Computed values

Measurements on RuSrO3 (Pnma) find a volume of 12.08 Å³/atom (diffraction). tetragonal perovskite RuSrO$_{3}$ (space group I4/mcm) was studied in DFT-LDA, where its cell volume per atom equals 11.6 Å3/atom.
As measured, ZrC (Fm-3m) has a bulk modulus of 206 GPa (298 K). rock-salt ZrC was studied in DFT (PBEsol), where its incompressibility equals 238 GPa.
KYTi2O6 (space group P4/mmm) was studied in MACE-MPA-0 (machine-learned potential), where its incompressibility equals 182 GPa.
Within HSE06@PBE, a two-dimensional crystal of MoSSe is found to have a theoretical direct band gap of 1.996 eV.
cubic PbTiO3 (space group Pm-3m) was studied in r2SCAN meta-GGA (remark: doubtful), where its conduction-band effective mass equals 0.72 m_e.
V$_{2}$Ti$_{3}$N$_{5}$ (space group R$\bar{3}$m) ([0001] axis strained uniaxially by +1%) was studied in GFN1-xTB (tight binding), where its strain energy equals 0.947 meV atom⁻¹ and its uniaxial stress σ (positive in tension) equals 2.438 GPa.
Within DFT (PBE), a two-dimensional crystal of GaIn$_{2}$Sc$_{3}$Se$_{6}$Te$_{3}$ (remark: doubtful: the gap is so narrow that the bands may be crossed or inverted) is found to have a theoretical energy band gap of 0.12 eV.
Sb$_{3}$TeSe$_{2}$ (space group P$\bar{3}$m1) was studied in PBE+D3(BJ), where its volumetric mass density equals 6.415 g/cc, its mean NN distance equals 2.890 angstrom, its a-axis length equals 4.163 angstrom, its lattice parameter c equals 22.45 angstrom and its mean distance d$_{avg}$ of the 6 nearest atoms from the Sb site equals 3.019 angstrom.
Within PBE+D2, AlB$_{7}$P$_{8}$ (space group Imm2) is found to have an average DOS within approximately ±0.4 eV of the Fermi level of 0.052 states/eV per atom.
VCrO$_{4}$ (space group P$\bar{4}$2$_{1}$m) (under biaxial strain of +2.4% in the (100) plane, other dimensions fixed) was studied in PET-OMat-S (machine-learned potential), where its strain energy equals 16.26 meV atom⁻¹ and its avg. in-plane stress (+ = tension) equals 10.05 GPa.
Cd2SeTe (space group P3m1) was studied in Stillinger-Weber (force field), where its cell volume per atom equals 30.7 Å3/atom.
Within CHGNet 0.3.0 (machine-learned potential), TiN (remark: without LO-TO splitting) is found to have a highest optical phonon frequency at Γ of 271 cm-1.
Within MACE-MPA-0 (machine-learned potential), ordered SnZr$_{0.5}$Hf$_{0.5}$O$_{3}$ (space group P4/mmm) (remark: without LO-TO splitting) is found to have a highest optical phonon frequency at Γ of 745 cm-1.
In experiments on unstrained ZnSe (F-43m), the density is 5.26 g/cm³ (theoretical density). Within DFT (PBEsol), ZnSe (ε$_{biax}$ = -1.5% in the (001) plane) is found to have a volumetric mass density of 5.441 g/cc, a mean NN distance of 2.428 angstrom, a minimum distance from Zn to its nearest neighbors of 2.428 angstrom, a distance from zinc to the furthest atom in its first coordination sphere of 2.428 angstrom and a strain perpendicular to the (001) plane of 1.784 %.
Within DFT (PBE), AuV$_{6}$Si (space group Pm$\bar{3}$) is found to have a volumetric mass density of 8.008 g/cc, a mean NN distance of 2.409 angstrom, an a-axis length of 4.792 angstrom and a mean distance d$_{avg}$ of the 12 nearest atoms from the Au site of 2.696 angstrom.
H$_{4}$NiO$_{2}$Cl$_{2}$ (space group C2/m) was studied in DFT (PBE), where its magnetic moment per atom equals 0.22 μB/atom.
Within RPBE, InAg$_{2}$Ni (space group P3m1) is found to have an incompressibility of 79 GPa.
Within r2SCAN meta-GGA, Ge3SeTe2 (space group C2/m) (at 3 GPa) is found to have an a-axis length of 7.059 angstrom, a unit-cell parameter b of 12.23 angstrom, a lattice parameter c of 7.047 angstrom, a volumetric mass density of 6.395 g/cc, a mean NN distance of 2.837 angstrom and a minimum distance from Se to its nearest neighbors of 2.807 angstrom.
Measurements on Ba (Im-3m) find a bulk modulus of 10.5 GPa (isothermal). Ba-I was studied in r2SCAN meta-GGA, where its incompressibility equals 9 GPa.
Within PBE+D3(BJ), ZnHgNCl (space group P3m1) (fixed CdZnNCl cell) is found to have a frequency of the lowest Γ-point optical mode (negative values denote imaginary frequencies) of 44.09 cm-1.
Within DFT-LDA, a two-dimensional crystal of NbSe$_{2}$ (-0.75% equibiaxial in-plane strain) is found to have a WF of 5.86 eV.
Within WC, La$_{4}$B$_{2}$N$_{5}$ (space group C2/m) ([100] axis strained uniaxially by +0.8%) is found to have an average DOS within approximately ±0.4 eV of the Fermi level of 0.143 states/eV per atom.
Within DFT (PBEsol), RbTiOSe (space group Pmm2) is found to have a magnetic moment per atom of 0.25 μB/atom.
Within DFT (PBEsol), SiIn (space group I$\bar{4}$m2) (P = 1 GPa) is found to have a ΔV/V$_{0}$ of -1.409 %.